Crystal & Symmetry & System & Functional & Remark & Result & experiment \\
\hline
hexagonal MoReSe$_4$ & #187 & - & PBE+D3(BJ) & - & volume per atom 19.4 Å³/atom & - \\
tetragonal SrV$_2$C$_2$ & #99 & NSP calculation & PBE & - & volume per atom 16.9 Å³/atom & - \\
glaserite-type K3NaSe2O8 & P-3m1 & -1.5% uniaxial strain along [1-100] & r2SCAN & - & electron effective mass m* 0.56 m_e & - \\
trigonal HfReS$_2$Se$_2$ & #156 & -1.5% biaxial strain parallel to (0001) & PBE+D3(BJ) & - & theoretical energy gap 0.00 eV & - \\
hexagonal Pb$_3$BPO$_3$ & #194 & - & r2SCAN+rVV10 & - & c$_{44}$ 17.27 GPa; Poisson's ratio (Hill) 0.301; longitudinal sound speed in the polycrystalline material 3.345 km s⁻¹; transverse elastic wave velocity in the polycrystal 1.785 km s⁻¹; Debye temperature derived from elastic moduli 226.7 K & - \\
Mo3C2 & P63/mmc & at 8 GPa & SevenNet-0 (machine-learned potential) & - & volume per atom 11.7 Å³/atom & - \\
tetragonal Ba$_2$ZrPbO$_6$ & #123 & ε_[001] = -1%, uniaxial & PBEsol & - & strain averaged over the two transverse directions 0.220 % & - \\
hcp elemental magnesium & - & external pressure of 2 GPa & RPBE+D3 & - & volume per atom 22.1 Å³/atom & Mg (P63/mmc) at ambient pressure: volume = 23.24 Å³/atom (diffraction) \\
orthorhombic LiNi$_2$SnF$_9$ & #66 & - & PBE+U & - & maximum spin magnetic moment on a single atom 1.840 μ_B & - \\
monoclinic ordered WS$_{1.25}$Se$_{0.75}$ & #6 & Pm ordered phase, 25% dissimilar pairs & GW (G0W0 from PBE) & - & theoretical minimum direct band gap 1.675 eV & - \\
orthorhombic ordered Sn$_{0.5}$Ge$_{0.5}$O & #36 & - & LDA & - & electron effective mass m* 0.44 m_e & - \\
cubic BST 50/50 (BaSrTi$_2$O$_6$) & #225 & [110] axis strained by +1%, remaining dimensions unchanged & PBE & doubtful & directionally averaged hole effective mass (harmonic mean) 1.194 m_e & - \\
tetragonal lead zirconate titanate 50/50 (Pb$_2$ZrTiO$_6$) & #123 & - & BLYP & - & volume per atom 14.0 Å³/atom & - \\
orthorhombic diniobium pentoxide (Nb$_2$O$_5$) & #55 & ε_[010] = +1%, uniaxial & LDA & doubtful & directionally averaged hole effective mass (harmonic mean) 3.786 m_e & - \\
Pb2MgH6 & I4/mmm & - & r2SCAN & - & electronic DOS g(E$_F$) 0.057 states/eV per atom & - \\
In4As3P & P-43m & +2.4% biaxial strain in the (001) plane, other dimensions held & PET-OMat-S (machine-learned potential) & without LO-TO splitting & ω$_{max}$(Γ) 259 1/cm & - \\
orthorhombic Zr$_3$GeO$_8$ & #47 & - & rigid-ion Morse (force field) & - & compression modulus 268 GPa & - \\
trigonal ScTlMo$_2$O$_8$ & #164 & ε_[0001] = +1.2%, uniaxial & PBEsol & - & cell length a 5.799 Å; length of lattice vector c 7.435 Å; ρ 4.365 g/cc; average nearest-neighbour interatomic distance 1.887 Å; shortest bond length from Mo to its first coordination sphere 1.726 Å; maximum first-shell Mo–neighbour separation r$_{max}$ 1.782 Å & - \\
monoclinic KLiMn$_3$Se$_6$ & #5 & external pressure of 12 GPa & AM05 & - & density of electronic states g(E) within roughly 0.4 eV on either side of the Fermi level 0.560 states/eV per atom; spin polarisation near the Fermi level -23.56 %; maximum spin magnetic moment on a single atom 2.027 μ_B & - \\
NbNiGe & Pnma & - & PBE & - & magnetization M 0.00 Bohr magnetons per atom & - \\
orthorhombic In$_2$GaSbAs$_2$ & #44 & - & PBEsol & - & cell length a 4.316 Å; b lattice parameter 12.87 Å; length of lattice vector c 6.108 Å; ρ 5.588 g/cc; average nearest-neighbour interatomic distance 2.550 Å & - \\
orthorhombic boron nitride (BN) & #42 & external pressure of 2 GPa & rev-vdW-DF2 & - & cell length a 2.509 Å; b lattice parameter 6.278 Å; length of lattice vector c 4.335 Å; ρ 2.414 g/cc; average nearest-neighbour interatomic distance 1.446 Å; shortest bond length from N to its first coordination sphere 1.446 Å & BN (phase not stated) at ambient pressure: density = 2.27 g/cm³ (theoretical density) \\
cubic SrVO3 & Pm-3m & spins ferromagnetic & PBE & - & formation energy -2.74 eV per atom & - \\
orthorhombic CuGaCd & #47 & -1.5% biaxial strain parallel to (001) & PBEsol & - & volume per atom 17.2 Å³/atom & - \\
tetragonal SrZrNi$_4$Si$_4$ & #99 & - & r2SCAN & doubtful: it includes the strain energy of another functional's geometry & formation energy -0.67 eV per atom & - \\
CdZnS2 & P-4m2 & - & LDA & - & volume per atom 21.4 Å³/atom & - \\
cubic magnesium orthogermanate (Mg$_2$GeO$_4$) & #227 & +2% biaxial strain parallel to (110) & PBEsol & - & electron effective mass m* 0.31 m_e & - \\
rhombohedral sodium bismuth disulfide (NaBiS$_2$) & #166 & external pressure of 1.5 GPa & PBE+D3 & - & volume per atom 23.3 Å³/atom & - \\
hexagonal Hf$_2$Ti$_2$AlN$_3$ & #194 & +2% biaxial strain parallel to (0001) & revTPSS & - & density of electronic states g(E) within roughly 0.4 eV on either side of the Fermi level 0.300 states/eV per atom & - \\
FeAl & Pm-3m & -1% uniaxial strain along [001] & PBE & - & volume per atom 11.9 Å³/atom & unstrained FeAl (Pm-3m): volume = 12.32 Å³/atom (diffraction) \\
BeH2 & P3121 & - & SevenNet-l3i5 (machine-learned potential) & - & formation energy -0.04 eV per atom & BeH2 (phase not stated): formation enthalpy = -4.6 kcal/mol (298.15 K) \\
tetragonal Ir$_2$NiCu & #139 & - & WC & - & density of electronic states g(E) within roughly 0.2 eV on either side of the Fermi level 1.456 states/eV per atom; average electron speed at the Fermi level 2.737 10⁵ m/s & - \\